DFT results

* Al2O3 (Pbcn): DFT (PBEsol) calculated VBM–CBM gap 5.50 eV [observed: Al2O3 (phase not stated): band gap 9.0 eV (bulk)]
* MoSi2-type Zr₂Cu, (110) surface plane, film 6.8 angstroms in thickness: DFT-LDA calculated VBM–CBM gap 0.00 eV [observed: bulk Zr2Cu (I4/mmm): band gap 0 eV (a metal, no gap)]
* beta-NaFeO2-type GaLiS₂, (010) surface plane, film 15.8 angstroms in thickness: DFT-LDA calculated VBM–CBM gap 2.77 eV [observed: bulk GaLiS2 (Pna21): band gap 3.93 eV (300 K, optical absorption)]
* HfTiO4 (P21/m): GLLB-SC calculated VBM–CBM gap 6.07 eV [observed: HfTiO4 (orthorhombic, Pbcn): optical gap 3.42 eV (nanostructure, nanocrystalline sputtered film, allowed indirect transition, optical transmission)]
* Zn₆Se₃TeS₂ (No. 3): HSEsol calculated VBM–CBM gap 1.45 eV
* In₂S₂Se (No. 5): rev-vdW-DF2 calculated VBM–CBM gap 0.00 eV
* Ta₃ZrC₄ (No. 11), (010) surface plane, film 4.8 angstroms in thickness: r2SCAN meta-GGA calculated VBM–CBM gap 0.00 eV
* Ce₂O₃, (0001) surface slab, ≈12-Å-thick layer: DFT (PBEsol) calculated VBM–CBM gap 0.00 eV
* TlNi₂S₂, (101) surface slab, ≈7-Å-thick layer: HSE03 calculated VBM–CBM gap 0.00 eV
* rock salt AlN, (001) surface plane, film 6.1 angstroms in thickness: r2SCAN+rVV10 calculated VBM–CBM gap 3.67 eV [observed: bulk AlN (2H, P63mc): band gap 6.2 eV (300 K)]
* NbTaN₂ (No. 44), (100) surface plane, film 5.8 angstroms in thickness: r2SCAN meta-GGA calculated VBM–CBM gap 0.00 eV
* AuCoTi₂Ge₂ (No. 31): DFT (PBE) calculated VBM–CBM gap 0.00 eV
* MnMg₂B₆ (No. 12), (001) surface plane, film 18.4 angstroms in thickness: DFT (PBEsol) calculated VBM–CBM gap 0.00 eV
* cubic KBH₄ (No. 216): DFT (PBE) calculated VBM–CBM gap 6.17 eV
* CrPS₄ (No. 12), two-dimensional crystal, thickness 1 layer: rev-vdW-DF2 calculated VBM–CBM gap 0.67 eV [observed: bulk CrPS4 (C2/m): optical gap 1.4 eV (optical absorption edge)]
* PtNi (No. 187), (112̄0) surface plane, film 8.0 angstroms in thickness: DFT (PBEsol) calculated VBM–CBM gap 0.00 eV [observed: bulk Pt0.5Ni0.5 (alloy, disordered fcc, Fm-3m): band gap 0 eV (a metal, no gap)]
* GaAlAs2 (P3m1): GLLB-SC calculated VBM–CBM gap 1.34 eV
* AlGaO₃ (No. 161), (112̄0) surface plane, film 4.9 angstroms in thickness: RPBE calculated VBM–CBM gap 2.13 eV [observed: AlGaO3 (alloy, R-3c): band gap 6.45 eV (film, XPS energy-loss onset)]
* MgGeO₃ (No. 12), (100) surface plane, film 18.5 angstroms in thickness: HSE06 hybrid DFT calculated VBM–CBM gap 4.62 eV [observed: bulk MgGeO3 (Pbca): optical gap 5.68 eV (polycrystal, 295 K, diffuse reflectance)]
* wurtzite CuCl, (112̄0) surface plane, film 5.7 angstroms in thickness: PW91 calculated VBM–CBM gap 2.19 eV [observed: bulk CuCl (zincblende, F-43m): band gap 3.4 eV]
* B3AlP2As2 (Cm): HSE06+D3(BJ) calculated VBM–CBM gap 0.68 eV
* rock salt LaSe (No. 225), (001) surface plane, film 18.3 angstroms in thickness: DFT (PBE) calculated VBM–CBM gap 0.00 eV [observed: bulk LaSe (NaCl type, Fm-3m): band gap 0 eV (a metal, no gap)]
* hcp Y, (101̄1) surface plane, film 13.6 angstroms in thickness: vdW-DF-C09 calculated VBM–CBM gap 0.00 eV [observed: bulk Y (α, P63/mmc): band gap 0 eV (a metal, no gap)]
* wurtzite GaN (P63mc), (10-10) surface, 11.0 Å film: DFT (PBE) calculated VBM–CBM gap 1.68 eV [observed: bulk GaN (hexagonal, P63mc): band gap 3.4 eV]